Computed values

boehmite (aluminium oxide hydroxide) (Cmc2_1); r2SCAN meta-GGA; mass density 3.12 g cm⁻³; decomposition energy (negative if stable) 5 meV per atom; crystal binding energy relative to isolated atoms 5.39 eV per atom [measured: AlO(OH) (phase not stated): density 3.01 g/cm³]
rubidium hexabromoantimonate(IV) (Fm-3m); r2SCAN+rVV10; mass density 4.30 g cm⁻³; decomposition energy (negative if stable) -25 meV per atom; crystal binding energy relative to isolated atoms 2.75 eV per atom; DOS(E_F) 0.34 per eV per atom
Ta4Si3 (P6/mmm); r2SCAN meta-GGA; average volume per atom 15.2 Å3/atom
La2NiAlO6 (P21/c); r2SCAN+U; E_f -3.08 eV per atom
lithium iron arsenide (Pnma); r2SCAN meta-GGA; average volume per atom 15.2 Å3/atom [measured: LiFeAs (P4/nmm): volume 14.94 Å³/atom (100 K, diffraction)]
Na2Li2Sn3S8 (P-4); HSE06 hybrid DFT; calculated lowest direct bandgap 3.00 eV
CdRh2Se4 (Fd-3m); r2SCAN meta-GGA; shear modulus G 31 GPa; tensile modulus 84 GPa
Nd2CrN2S (Pmmn); r2SCAN meta-GGA (remark: 4f moments left out); magnetic moment per atom 0.00 μB/atom
BiCuSCl2 (Cmcm); r2SCAN+D4; calculated lowest direct bandgap 0.79 eV [measured: band gap 1.44 eV (polycrystal, optical transmission)]
Li2CuAu3Sn2 (P3m1); r2SCAN meta-GGA; K_0 80 GPa
CsSrTeCl (P4/nmm); a learned potential, which relaxed it where DFT didn't; volume after relaxation with a machine-learning potential only 37.76 Å3/atom; E_form (relaxed and evaluated with an ML potential) -2.107 eV per atom; energy relative to competing phases after MLIP-only relaxation 46 meV per atom
Pb4MnTe5 (R-3m); r2SCAN meta-GGA; magnetic moment per atom 0.00 μB/atom
RbBaAuO2 (Cmcm); r2SCAN meta-GGA; magnetic moment per atom 0.00 μB/atom
Eu2YbAs2 (R-3); r2SCAN meta-GGA; mass density 7.44 g cm⁻³; decomposition energy (negative if stable) 41 meV per atom; crystal binding energy relative to isolated atoms 3.79 eV per atom; DOS(E_F) 1.10 per eV per atom
LaAuO2 (R-3m); HSE06 hybrid DFT; magnetic moment per atom 0.00 μB/atom
K2PdBr5 (P4/mmm); r2SCAN+rVV10; average volume per atom 31.6 Å3/atom
K2AuBi (P-3m1); r2SCAN+rVV10; calculated bandgap energy 0.00 eV
Na3LiRu2O6 (C2/m); r2SCAN+rVV10; mass density 4.99 g cm⁻³; crystal binding energy relative to isolated atoms 4.58 eV per atom
Li2CrMn2As3 (R-3m); r2SCAN meta-GGA; E_f -0.51 eV per atom
EuSi(PO4)2 (C2/m); r2SCAN meta-GGA; calculated bandgap energy 1.42 eV
NaAlS2 (R-3m); r2SCAN meta-GGA; mass density 2.66 g cm⁻³; decomposition energy (negative if stable) 41 meV per atom; crystal binding energy relative to isolated atoms 4.02 eV per atom
NdCo2Ge2 (I4/mmm); r2SCAN meta-GGA; average volume per atom 16.6 Å3/atom
PuBC (Cmcm); DFT (PBE); mass density 12.04 g cm⁻³; decomposition energy (negative if stable) 6 meV per atom; crystal binding energy relative to isolated atoms 6.09 eV per atom; DOS(E_F) 1.71 per eV per atom
BeSiP2 (I-42d); HSE06 hybrid DFT; calculated lowest direct bandgap 1.85 eV; mass density 2.48 g cm⁻³; decomposition energy (negative if stable) -148 meV per atom